{"formula": "cotunnite-type SrH2", "sg": "Pnma", "xc": "vdW-DF-cx", "lattice constant a [Å]": 6.279, "lattice constant b [Å]": 3.821, "lattice constant c [Å]": 7.243, "experiment": "a = 6.361, b = 3.857, c = 7.303 Å (293 K, diffraction, on the paper's own axes)"}
{"formula": "h-HoMnO₃", "xc": "B3LYP", "remark": "4f levels left out", "calculated least direct gap [eV]": 2.90, "experiment": "optical gap 1.35 eV (powder, absorption edge)"}
{"formula": "Cu2 S4 Sn1 Tl2", "sg": "Ibam, #72", "xc": "r2SCAN meta-GGA", "cohesive energy [eV per atom]": 3.40}
{"formula": "B1 K1 O2", "sg": "R3̄c, #167", "xc": "r2SCANh", "volume [Å³/atom]": 14.1, "experiment": "volume 14.37 Å³/atom (diffraction)"}
{"formula": "K2 O3 Si1", "sg": "P2₁/c, #14", "xc": "revPBE+D3", "formation energy [eV/atom]": -2.36, "experiment": "K2 O3 Si1 (phase not stated): formation enthalpy -372.5 kcal/mol (298 K, crystalline, from the elements)"}
{"formula": "thenardite (Na₂SO₄)", "sg": "Fddd, #70", "xc": "HSEsol", "volume [Å³/atom]": 12.4, "experiment": "volume 12.67 Å³/atom (diffraction)"}
{"formula": "Br9 Cs3 Sb2", "sg": "P3̄m1, #164", "xc": "r2SCANh", "formation energy [eV/atom]": -1.36}
{"formula": "FeB-type YPt", "xc": "HSE06+D3", "volume [Å³/atom]": 20.9}